At the DFT (r2SCAN) level, a lanthanum-for-strontium substitution in tetragonal Cu2Ca2Sr (space group P4/mbm) (1 in 6) shows a lattice parameter along the a axis of 7.841 Å, a c-axis lattice parameter of 4.498 Å, a ⟨d⟩ from the doped site to its 4 NNs of 3.095 Å and a relative change in volume per atom of -1.114 %.

According to DFT (r2SCAN), monoclinic Sc6Se2S3 (space group C2/m) has a lattice parameter along the a axis of 6.407 Å, a unit-cell edge length b of 11.09 Å, a c-axis lattice parameter of 6.501 Å, a volumetric mass density of 3.992 g/cm³, a mean NN distance of 2.574 Å and a lattice angle β of the conventional cell of 109.4 °.

At the DFT (PBEsol) level, a molybdenum-for-ruthenium substitution (site 4 of 5) in trigonal Co3Ru5 (space group P3m1) (20% Mo) shows a lattice parameter along the a axis of 2.653 Å, a c-axis lattice parameter of 16.48 Å, a ⟨d⟩ from the doped site to its 12 NNs of 2.655 Å and a relative change in volume per atom of 1.941 %.

According to DFT (r2SCAN), orthorhombic Cu4AgNi3 (space group Pmm2) has a lattice parameter along the a axis of 2.572 Å, a unit-cell edge length b of 7.137 Å, a c-axis lattice parameter of 5.133 Å, a volumetric mass density of 9.482 g/cm³, a mean NN distance of 2.476 Å and a mean interatomic distance between nickel and its 12 nearest neighbouring atoms of 2.537 Å.

At the DFT (r2SCAN) level, Te substituting for Se (site 1 of 3) in La6BiSe5 (space group C2/m) (1 in 15) shows a lattice parameter along the a axis of 7.627 Å, a unit-cell edge length b of 13.20 Å, a c-axis lattice parameter of 7.644 Å, a ⟨d⟩ from the doped site to its 6 NNs of 3.184 Å and a relative change in volume per atom of 1.138 %.

According to DFT (r2SCAN), orthorhombic Al4In4As3Sb5 (space group Fmm2) has a lattice parameter along the a axis of 8.706 Å, a unit-cell edge length b of 8.772 Å and a c-axis lattice parameter of 24.75 Å.

According to DFT (r2SCAN), tetragonal AlNi2O4 (space group I41/amd) has a lattice parameter along the a axis of 5.723 Å and a c-axis lattice parameter of 8.088 Å.

According to hybrid DFT (HSE06), Br substituting for O (site 3 of 3) in MgSeO4 (space group Pnma) (1 in 32) has a lattice parameter along the a axis of 8.997 Å, a unit-cell edge length b of 7.134 Å, a c-axis lattice parameter of 5.110 Å and a relative change in volume per atom of 8.276 %.

At the DFT (r2SCAN) level, orthorhombic AuK2P (space group Cmcm) shows a lattice parameter along the a axis of 9.767 Å, a unit-cell edge length b of 7.408 Å and a c-axis lattice parameter of 6.203 Å. In experiments on it, a = 9.787, b = 7.395, c = 6.168 Å (diffraction, on the paper's own axes).

According to DFT (r2SCAN), trigonal PbTa2K3O9 (space group P-3m1) has a lattice parameter along the a axis of 5.766 Å and a c-axis lattice parameter of 7.082 Å.

At the DFT (r2SCAN) level, a silver-for-magnesium substitution (14-fold site) in hexagonal Zn3Mg4 (space group P6/mmm) (1 in 24) shows a lattice parameter along the a axis of 5.145 Å, a c-axis lattice parameter of 5.513 Å, a ⟨d⟩ from the doped site to its 14 NNs of 3.025 Å and a relative change in volume per atom of -1.098 %.

At the DFT (r2SCAN) level, a calcium-for-strontium substitution (site 1 of 2) in hexagonal AuSrP (space group P-6m2) (1 in 12) shows a lattice parameter along the a axis of 4.326 Å, a c-axis lattice parameter of 12.75 Å, a ⟨d⟩ from the doped site to its 12 NNs of 3.252 Å and a relative change in volume per atom of -0.780 %.

At the DFT (r2SCAN) level, Pb substituting for Ir in A15 V3Ir (space group Pm-3n) (25% Pb) shows a lattice parameter along the a axis of 4.819 Å, a ⟨d⟩ from the doped site to its 12 NNs of 2.777 Å and a relative change in volume per atom of 3.976 %.

According to DFT (r2SCAN), Pb substituting for Ge in LaIr2GeP (space group Cmme) (1 in 6) has a lattice parameter along the a axis of 5.901 Å, a unit-cell edge length b of 5.908 Å, a c-axis lattice parameter of 10.32 Å, a ⟨d⟩ from the doped site to its 4 NNs of 2.701 Å and a relative change in volume per atom of 1.952 %.

According to DFT (r2SCAN), trigonal Nb2FeBa3O9 (space group P-3m1) has a lattice parameter along the a axis of 5.791 Å and a c-axis lattice parameter of 7.068 Å.

At the DFT (r2SCAN) level, Mg substituting for Li in NaLiZnO2 (space group C2/m) (1 in 6) shows a lattice parameter along the a axis of 11.35 Å, a unit-cell edge length b of 3.201 Å, a c-axis lattice parameter of 6.940 Å, a ⟨d⟩ from the doped site to its 4 NNs of 1.949 Å and a relative change in volume per atom of 5.247 %.